DFT results

Compound & Symmetry & System & measured & Method & Result \\
\hline
trigonal PbZnSSe & P3m1 & - & - & PBEsol & density ρ 5.795 g/cm³; avg. NN distance r$_{NN}$ 2.485 Å; cell length a 4.026 Å; c-axis length 7.829 Å; avg. NN distance at the Zn site (4 neighbors) 2.426 Å \\
orthorhombic aluminum tantalate (AlTaO$_4$) & Cmc2$_1$ & - & AlTaO4 (alumotantite, Pbcn): density = 7.47 g/cm³ & PBEsol & density ρ 6.342 g/cm³; avg. NN distance r$_{NN}$ 1.841 Å; cell length a 3.624 Å; cell length b 15.95 Å; c-axis length 4.928 Å; avg. NN distance at the Al site (7 neighbors) 2.216 Å \\
hexagonal WReS$_4$ & P$\bar{6}$m2 & - & - & rev-vdW-DF2 & density ρ 7.734 g/cm³; avg. NN distance r$_{NN}$ 2.410 Å; cell length a 3.182 Å; c-axis length 12.20 Å; avg. NN distance at the S site (3 neighbors) 2.410 Å \\
orthorhombic Al$_4$AsPSb$_2$ & Fmm2 & - & - & PBE & density ρ 3.667 g/cm³; avg. NN distance r$_{NN}$ 2.495 Å; cell length a 8.370 Å; cell length b 16.78 Å; c-axis length 11.80 Å \\
YScO3 & R3c & - & YScO3 (perovskite, Pnma): density = 4.931 g/cm³ (from unit-cell volume) & PBEsol & density ρ 4.785 g/cm³; avg. NN distance r$_{NN}$ 2.089 Å; cell length a 5.536 Å; c-axis length 14.27 Å; avg. NN distance at the Sc site (6 neighbors) 2.115 Å \\
spinel LiTi$_2$O$_4$ & Fd$\bar{3}$m & - & a = 8.391 Å (diffraction) & PBEsol & density ρ 3.796 g/cm³; avg. NN distance r$_{NN}$ 1.987 Å; cell length a 8.355 Å; avg. NN distance at the Ti site (6 neighbors) 1.992 Å \\
cubic InB$_3$Sb$_4$ & P$\bar{4}$3m & - & - & PBEsol & density ρ 6.095 g/cm³; avg. NN distance r$_{NN}$ 2.384 Å; cell length a 5.570 Å; avg. NN distance at the Sb site (3 neighbors) 2.350 Å \\
monoclinic TaNbGe$_2$Si$_2$ & Cm & - & - & PBEsol & density ρ 8.662 g/cm³; avg. NN distance r$_{NN}$ 2.686 Å; cell length a 8.946 Å; cell length b 3.308 Å; c-axis length 6.627 Å; ∠(a, c) of the conventional cell 111.7 degrees \\
Cd3PbS4 & Cmmm & - & - & PBEsol & density ρ 6.607 g/cm³; avg. NN distance r$_{NN}$ 2.714 Å; cell length a 7.825 Å; cell length b 11.04 Å; c-axis length 3.916 Å; avg. NN distance at the Pb site (2 neighbors) 2.858 Å \\
monoclinic Ir$_3$NiSi$_4$ & Pm & - & - & PBEsol & density ρ 11.34 g/cm³; avg. NN distance r$_{NN}$ 2.378 Å; cell length a 5.380 Å; cell length b 3.358 Å; c-axis length 6.060 Å; ∠(a, c) of the conventional cell 90.16 degrees \\
trigonal As$_2$InB$_3$N$_6$ & P3m1 & - & - & PBE+D3(BJ) & density ρ 4.325 g/cm³; avg. NN distance r$_{NN}$ 1.782 Å; cell length a 2.687 Å; c-axis length 23.41 Å; avg. NN distance at the In site (3 neighbors) 2.285 Å \\
MoSSe & P-6m2 & - & - & PBE+D3(BJ) & density ρ 6.211 g/cm³; avg. NN distance r$_{NN}$ 2.464 Å \\
CrP & P63/mmc & - & CrP (MnP type, Pnma): density = 5.46 g/cm³ (powder, direct density measurement) & PBEsol & density ρ 4.560 g/cm³; avg. NN distance r$_{NN}$ 2.254 Å; cell length a 3.904 Å; c-axis length 4.578 Å; minimum nearest-neighbour distance for Cr 2.254 Å \\
cubic ScVIr$_6$B & F$\bar{4}$3m & - & - & PBE & density ρ 16.51 g/cm³; avg. NN distance r$_{NN}$ 2.236 Å; cell length a 7.973 Å; avg. NN distance at the V site (12 neighbors) 2.820 Å \\
PbSi5N8 & Pm & - & - & PBEsol & density ρ 4.785 g/cm³; avg. NN distance r$_{NN}$ 1.765 Å; cell length a 7.664 Å; cell length b 2.998 Å; c-axis length 7.876 Å; ∠(a, c) of the conventional cell 118.2 degrees \\
trigonal Al$_8$Te$_3$Se$_3$S$_2$ & P3m1 & - & - & PBE+D3(BJ) & density ρ 3.613 g/cm³; avg. NN distance r$_{NN}$ 2.496 Å; cell length a 3.814 Å; c-axis length 32.83 Å; avg. NN distance at the Al site (4 neighbors) 2.520 Å \\
tetragonal TiTaGe$_2$ & P4/mmm & - & - & PBE & density ρ 9.460 g/cm³; avg. NN distance r$_{NN}$ 2.797 Å; cell length a 2.952 Å; c-axis length 7.536 Å; avg. NN distance at the Ge site (12 neighbors) 2.859 Å \\
vacancy-ordered double perovskite cesium hexachlorostannate & Fm$\bar{3}$m & under uniaxial strain of +2.4% in the [001] direction & - & PBEsol & density ρ 3.544 g/cm³; avg. NN distance r$_{NN}$ 2.715 Å; min. Cl–1NN distance 2.448 Å; d$_{max}$ from Cl to its first coordination shell 2.459 Å; mean strain normal to the load axis -0.651 % \\
trigonal Au$_2$PtSnO$_4$ & P$\bar{3}$m1 & - & - & PBE & density ρ 10.34 g/cm³; avg. NN distance at the Pt site (6 neighbors) 2.156 Å \\
orthorhombic CaTi$_2$S$_4$ & Imma & - & - & PBEsol & density ρ 3.031 g/cm³; avg. NN distance r$_{NN}$ 2.389 Å; cell length a 7.200 Å; cell length b 7.555 Å; c-axis length 10.64 Å; minimum nearest-neighbour distance for Ti 2.265 Å \\
orthorhombic AlGa & Pnma & - & - & r2SCAN & density ρ 4.513 g/cm³; avg. NN distance r$_{NN}$ 2.619 Å; cell length a 5.566 Å; cell length b 3.866 Å; c-axis length 6.613 Å; avg. NN distance at the Al site (10 neighbors) 2.825 Å \\
cubic titanium (Ti) & Im$\bar{3}$m & - & density = 4.4 g/cm³ (β, bcc, high-temperature phase), a = 3.307 Å (β, bcc, above 882 C) & PBEsol & density ρ 4.822 g/cm³; avg. NN distance r$_{NN}$ 2.777 Å; cell length a 3.206 Å; avg. NN distance at the Ti site (8 neighbors) 2.777 Å \\
orthorhombic CoPtAl$_2$ & Imm2 & - & - & PBE & density ρ 9.678 g/cm³; avg. NN distance r$_{NN}$ 2.524 Å; cell length a 4.001 Å; cell length b 6.605 Å; c-axis length 12.00 Å; mean distance between the Pt site and its first-shell neighbors 2.702 Å \\
delafossite copper scandium oxide & R$\bar{3}$m & - & a = 3.223, c = 17.071 Å (3-layer polytype, powder X-ray diffraction) & PBEsol & density ρ 4.655 g/cm³; avg. NN distance r$_{NN}$ 1.886 Å; cell length a 3.202 Å; c-axis length 16.93 Å; avg. NN distance at the Sc site (6 neighbors) 2.107 Å \\